Simulation summary

compound  symmetry  system  theory  remark  result  observed
NaBaSb  P4/nmm  -  DFT (r2SCAN)  -  orientation-averaged phonon thermal conductivity at 300 K 2.445 W m-1 K-1; lattice contribution to the thermal conductivity normal to the c axis at 300 K 2.725 W m-1 K-1; κL,c(300 K) 1.885 W m-1 K-1; isotopically pure lattice thermal conductivity κ_pure at 300 K, averaged over x, y and z 2.457 W m-1 K-1  -
wulfenite (PbMoO4)  I41/a  -  PET-MAD-S 1.6 (machine-learned potential)  -  orientation-averaged phonon thermal conductivity at 300 K 1.224 W m-1 K-1; lattice contribution to the thermal conductivity normal to the c axis at 300 K 1.306 W m-1 K-1; κL,c(300 K) 1.060 W m-1 K-1; isotopically pure lattice thermal conductivity κ_pure at 300 K, averaged over x, y and z 1.227 W m-1 K-1  thermal conductivity = 1.5 W/(m K) (scheelite, single crystal, 298 K), thermal conductivity = 1.5 W/(m K) (along c)
zinc-blende gallium antimonide  -  (111) plane strained biaxially by +0.8%  PET-OMat-S (machine-learned potential)  -  orientation-averaged phonon thermal conductivity at 300 K 23.80 W m-1 K-1; lattice contribution to the thermal conductivity normal to the c axis at 300 K 23.56 W m-1 K-1; κL,c(300 K) 24.29 W m-1 K-1; isotopically pure lattice thermal conductivity κ_pure at 300 K, averaged over x, y and z 24.29 W m-1 K-1  unstrained GaSb (F-43m): thermal conductivity = 36 W/(m K) (300 K, handbook value), thermal conductivity = 32 W/(m K); unstrained GaSb (cubic, F-43m): thermal conductivity = 35 W/(m K) (298 K)
zircon-type yttrium orthovanadate  -  -  DFT (PBEsol)  -  orientation-averaged phonon thermal conductivity at 300 K 8.578 W m-1 K-1; lattice contribution to the thermal conductivity normal to the c axis at 300 K 7.551 W m-1 K-1; κL,c(300 K) 10.63 W m-1 K-1; isotopically pure lattice thermal conductivity κ_pure at 300 K, averaged over x, y and z 8.586 W m-1 K-1  thermal conductivity = 9.5 W/(m K) (single crystal, along c, undoped, approximate literature average), thermal conductivity = 8.9 W/(m K) (in the basal plane, 295 K, quasi-one-dimensional flash method), thermal conductivity = 12.1 W/(m K) (along c, 295 K, quasi-one-dimensional flash method)
Li4BaAs2 (lithium barium arsenide)  R-3m  -  PET-OMAD-S (machine-learned potential)  doubtful  orientation-averaged phonon thermal conductivity at 300 K 2.612 W m-1 K-1; lattice contribution to the thermal conductivity normal to the c axis at 300 K 2.849 W m-1 K-1; κL,c(300 K) 2.139 W m-1 K-1; isotopically pure lattice thermal conductivity κ_pure at 300 K, averaged over x, y and z 2.635 W m-1 K-1  -
ilmenite SnTiO3  -  -  PET-MAD-S 1.6 (machine-learned potential)  -  orientation-averaged phonon thermal conductivity at 300 K 7.629 W m-1 K-1; lattice contribution to the thermal conductivity normal to the c axis at 300 K 9.974 W m-1 K-1; κL,c(300 K) 2.939 W m-1 K-1; isotopically pure lattice thermal conductivity κ_pure at 300 K, averaged over x, y and z 7.714 W m-1 K-1  -
MgZnO2  Cmmm  at 3 GPa  DFT (r2SCAN)  -  orientation-averaged phonon thermal conductivity at 300 K 26.64 W m-1 K-1; isotopically pure lattice thermal conductivity κ_pure at 300 K, averaged over x, y and z 28.39 W m-1 K-1  -
HP3-silicon disulfide  -  -  PET-OMAD-S (machine-learned potential)  -  orientation-averaged phonon thermal conductivity at 300 K 8.958 W m-1 K-1; lattice contribution to the thermal conductivity normal to the c axis at 300 K 8.124 W m-1 K-1; κL,c(300 K) 10.63 W m-1 K-1; isotopically pure lattice thermal conductivity κ_pure at 300 K, averaged over x, y and z 9.074 W m-1 K-1  -
K3TaS4 (potassium tantalum sulfide)  P-43m  -  PET-MAD-S 1.6 (machine-learned potential)  -  orientation-averaged phonon thermal conductivity at 300 K 1.177 W m-1 K-1; isotopically pure lattice thermal conductivity κ_pure at 300 K, averaged over x, y and z 1.180 W m-1 K-1  -
AlB2N3  Imm2  under 2 GPa  PET-OMAD-S (machine-learned potential)  -  orientation-averaged phonon thermal conductivity at 300 K 137.8 W m-1 K-1; isotopically pure lattice thermal conductivity κ_pure at 300 K, averaged over x, y and z 145.5 W m-1 K-1  -
ordered Mg0.5Zn0.5Te  I-42d  -  PET-MAD-S 1.6+D3(BJ) (machine-learned potential)  -  orientation-averaged phonon thermal conductivity at 300 K 14.02 W m-1 K-1; lattice contribution to the thermal conductivity normal to the c axis at 300 K 14.02 W m-1 K-1; κL,c(300 K) 14.01 W m-1 K-1; isotopically pure lattice thermal conductivity κ_pure at 300 K, averaged over x, y and z 14.59 W m-1 K-1  -
Li3TaSe4 (lithium tantalum selenide)  P-43m  -  DFT (PBEsol)  doubtful: two programs disagree under PBEsol  orientation-averaged phonon thermal conductivity at 300 K 1.319 W m-1 K-1; isotopically pure lattice thermal conductivity κ_pure at 300 K, averaged over x, y and z 1.334 W m-1 K-1  -